1. NbMn, (010) film, about 11 Å thick ({110} on the underlying cubic axes): GGA-PBE lattice constant a 3.152 Å, lattice constant b 4.109 Å, mean distance to the nearest neighbour 2.573 Å, height between the outermost atoms 9.247 Å
2. hafnium oxide HfO2 [Pbca, #61]: GGA-PBE lattice constant a 5.173 Å, lattice constant b 5.316 Å, lattice constant c 10.18 Å, density 9.985 g/cm³, mean distance to the nearest neighbour 2.103 Å, shortest distance between two atoms 2.060 Å; vs lab value: a = 5.06, b = 10.017, c = 5.228 Å (diffraction, on the paper's own axes); HfO2 (phase not stated): density = 10.108 g/cm³ (X-ray diffraction)
3. Mg2Cd3Te5 [R3m]: GGA-PBEsol lattice constant a 4.582 Å, lattice constant c 55.91 Å, density 5.017 g/cm³, mean distance to the nearest neighbour 2.798 Å, shortest distance between two atoms 2.788 Å
4. gallium aluminum nitride Ga5AlN6 [Cm, #8], O_N (site 3 of 6), 1 in 18: GGA-PBEsol lattice constant a 11.74 Å, lattice constant b 3.183 Å, lattice constant c 7.564 Å, mean distance from the doped site to its 4 nearest neighbours 2.007 Å, change in volume per atom 1.188 %
5. zirconium titanium nitride Zr2TiN3 [P-3m1, #164], Hf_Zr, 12.5% Hf: GGA-PBEsol lattice constant a 3.148 Å, lattice constant c 7.660 Å, mean distance from the doped site to its 6 nearest neighbours 2.222 Å, change in volume per atom -0.319 %
6. In [P63/mmc]: GGA-PBEsol lattice constant a 3.287 Å, lattice constant c 10.80 Å, density 7.545 g/cm³, mean distance to the nearest neighbour 3.287 Å, shortest distance between two atoms 3.287 Å; vs lab value: In (tetragonal, I4/mmm): density = 7.29 g/cm³ (calculated from X-ray cell)
7. Rh-Au-Pb compound RhAuPb4 [I422, #97]: GGA-PBEsol lattice constant a 6.956 Å, lattice constant c 5.771 Å, density 13.42 g/cm³, mean distance to the nearest neighbour 2.951 Å, mean distance from Au to its 10 nearest neighbours 2.964 Å
8. wurtzite InSb: GGA-PBE lattice constant a 4.681 Å, lattice constant c 7.699 Å; vs lab value: InSb (P63mc): a = 4.571, c = 7.522 Å (nanostructure, X-ray diffraction)